Simulation summary

We ran DFT (PBEsol) on 15R-ZnS and found that its static dielectric constant ε_0 is 9. When ZnS (F-43m) is measured, the static permittivity is 8.9 (300 K, oscillator fit to infrared reflectivity).

We ran DFT (PBEsol) on Li4UO5 (I4/m) (+2.25% biaxial strain parallel to (001), zero out-of-plane strain) and found that its static dielectric constant ε_0 is 19.